{"compound": "As4 Ga7 P3", "space_group": "R3m", "system": "neutral missing Ga atom (site 5 of 7), 42-site supercell", "method": "DFT-r2SCAN", "remark": "doubtful: the moment doesn't fit the electron count, so bands are partly filled on this k-mesh", "net spin moment of the cell [μB]": 1.875, "largest spin moment on one atom [μB]": 0.370}
{"compound": "Re1 S9 Te1 W4", "space_group": "Cm", "method": "DFT-r2SCAN", "density of states within about 0.4 eV of the Fermi level [states/eV per atom]": 0.244, "spin polarisation near the Fermi level [%]": 17.60, "largest spin moment on one atom [μB]": 0.620}
{"compound": "Au1 Ru2 Y5", "space_group": "Fmmm", "method": "DFT-r2SCAN", "density of states within about 0.4 eV of the Fermi level [states/eV per atom]": 0.757}
{"compound": "Co4 Ni1 Ru1 (110) surface", "space_group": "Amm2", "system": "4.3 Å thick", "method": "DFT-r2SCAN", "surface energy [J/m2]": 2.57}
{"compound": "B2 C1 Np1", "space_group": "R-3m", "method": "DFT-HSE06", "density of states within about 0.4 eV of the Fermi level [states/eV per atom]": 0.210, "spin polarisation near the Fermi level [%]": 33.10, "largest spin moment on one atom [μB]": 3.111, "experiment": "ordered moment 1.05 μB (for Np, 4 K, 237Np Mössbauer spectroscopy)"}
{"compound": "Cu3Au-type PdCu3", "system": "Au substituting for Pd, 1 of 8 replaced", "method": "SG4", "density of states within about 0.4 eV of the Fermi level [states/eV per atom]": 0.340}
{"compound": "BaBr2F8 (barium tetrafluoridobromate(III))", "space_group": "I-4", "system": "neutral missing Br atom, 44-site supercell", "method": "DFT-PBEsol", "calculated widest gap near the Fermi level [eV]": 2.567, "calculated gap between filled and empty levels [eV]": 0.000}
{"compound": "Zn2HfO4", "space_group": "C2/m", "method": "MACE-MPA-0 (machine-learned potential)", "bulk modulus [GPa]": 123}
{"compound": "Nb1 Te5", "space_group": "Cmcm", "method": "DFT (LDA)", "remark": "doubtful: it includes the strain energy of another functional's geometry", "formation energy [eV/atom]": -0.22}
{"compound": "AuBiAs", "space_group": "P213", "method": "DFT-PBEsol", "density of states within about 0.4 eV of the Fermi level [states/eV per atom]": 0.430}
{"compound": "N5 Ti2 W3", "space_group": "P-6m2", "method": "HISS+SOC", "density of states within about 0.4 eV of the Fermi level [states/eV per atom]": 0.202}
{"compound": "Sr3V2O8 (strontium orthovanadate)", "space_group": "R-3m", "system": "P substituting for vanadium, 1 of 8 replaced", "method": "DFT-HSE06", "calculated widest gap near the Fermi level [eV]": 5.377, "calculated gap between filled and empty levels [eV]": 5.377, "experiment": "undoped Sr3V2O8 (R-3m): band gap 3.45 eV (powder, 295 K, UV-visible diffuse reflectance)"}
{"compound": "N2 W1 Zr1", "space_group": "P-6m2", "method": "DFT-r2SCAN", "lattice constant a [Å]": 3.654, "lattice constant c [Å]": 4.414}
{"compound": "La4Si2Sb", "space_group": "I-42d", "system": "Bi substituting for Si, 1 in 8", "method": "DFT (LDA)", "density of states within about 0.4 eV of the Fermi level [states/eV per atom]": 0.784}
{"compound": "ZrGe2N4", "space_group": "R3m", "system": "Sn substituting for Ge (3-fold site), 1 in 8", "method": "DFT-r2SCAN", "substitution energy [eV]": 0.15}
{"compound": "Nb1 Pd1 Ti2", "space_group": "P4/mmm", "method": "DFT-PBEsol", "formation energy [eV/atom]": -0.34}
{"compound": "TiO", "space_group": "P-62m", "system": "Rh substituting for Ti (3-fold site), 1 in 18", "method": "DFT-r2SCAN", "lattice constant a [Å]": 4.980, "lattice constant c [Å]": 2.880, "mean distance from the doped site to its 3 nearest neighbours [Å]": 2.179, "change in volume per atom [%]": 0.522}
{"compound": "Hf2 S3 Se3 Sn1", "space_group": "P3m1", "system": "Al substituting for Sn, 1 of 4 replaced", "method": "HSE06+D3(BJ)", "remark": "doubtful: it includes the strain energy of another functional's geometry", "substitution energy [eV]": -0.40}
{"compound": "Au3 La3 Sb4", "space_group": "I-43d", "system": "Hg substituting for Au, 1 of 12 replaced", "method": "DFT-r2SCAN", "calculated widest gap near the Fermi level [eV]": 0.623, "calculated gap between filled and empty levels [eV]": 0.000, "experiment": "undoped Au3 La3 Sb4 (I-43d): band gap 0.15 eV (polycrystal, optical reflectivity)"}
{"compound": "Al1 Co2 Ti3", "space_group": "P4/mmm", "method": "DFT-PBEsol", "formation energy [eV/atom]": -0.39}
{"compound": "Hf1 Ni2 Si4 Ti3", "space_group": "Amm2", "method": "MS-B86bl", "density of states within about 0.4 eV of the Fermi level [states/eV per atom]": 0.507, "energy of mixing from Ti2NiSi2 and Hf2NiSi2 in the P4/mbm structure [meV/atom]": 1.841}
{"compound": "Bi1 Br6 Hg1 Rb1", "space_group": "P312", "system": "neutral F interstitial, 27-site supercell", "method": "DFT-HSE06", "calculated widest gap near the Fermi level [eV]": 2.107, "calculated gap between filled and empty levels [eV]": 1.173, "net spin moment of the cell [μB]": 1, "largest spin moment on one atom [μB]": 0.336}
{"compound": "Ga1 Mg2 O6 Pt1", "space_group": "R3", "method": "vdW-DF3-opt2", "density of states within about 0.4 eV of the Fermi level [states/eV per atom]": 0.440}
{"compound": "Ge5 S4 Se8 Sn1", "system": "2D form", "method": "WC", "remark": "doubtful: it includes the strain energy of another functional's geometry", "energy of mixing from Sn3S2Se4 and Ge3S2Se4 as such sheets [meV/atom]": 6.481}
{"compound": "In1 N7 Sc4 Y2", "space_group": "Imm2", "system": "neutral missing Sc atom (site 2 of 4), 28-site supercell", "method": "DFT-r2SCAN", "remark": "doubtful: the moment doesn't fit the electron count, so bands are partly filled on this k-mesh", "net spin moment of the cell [μB]": 2.719, "largest spin moment on one atom [μB]": 0.493}
{"compound": "Hf1 O4 V1", "space_group": "P2/c", "system": "neutral missing O atom (4-fold site), 24-site supercell", "method": "SCAN0", "calculated gap between filled and empty levels [eV]": 1.833, "net spin moment of the cell [μB]": 4, "largest spin moment on one atom [μB]": 1.643}
{"compound": "Hg1 K1 S1", "space_group": "C2/m", "method": "PET-OMAD-S (machine-learned potential)", "bulk modulus [GPa]": 29}
{"compound": "La1 Se2 Tl1", "space_group": "R-3m", "method": "DFT-r2SCAN", "lattice constant a [Å]": 4.415, "lattice constant c [Å]": 23.01}
{"compound": "CoPt2", "space_group": "I41/amd", "system": "(110) surface, 5.4 Å film", "method": "DFT-r2SCAN", "net magnetic moment [μB/atom]": 1.02}
{"compound": "La3Pt2NiIn3", "space_group": "P-62m", "method": "OFR2", "remark": "doubtful: it includes the strain energy of another functional's geometry", "formation energy [eV/atom]": -0.90}
{"compound": "Fe12 Ga1 Sn1", "space_group": "P2/m", "method": "vdW-DF2", "net magnetic moment [μB/atom]": 1.85}
{"compound": "Al2 Hf1 Mg1", "space_group": "P4/mmm", "system": "Ag substituting for Mg, 1 of 8 replaced", "method": "OFR2", "density of states within about 0.4 eV of the Fermi level [states/eV per atom]": 0.313}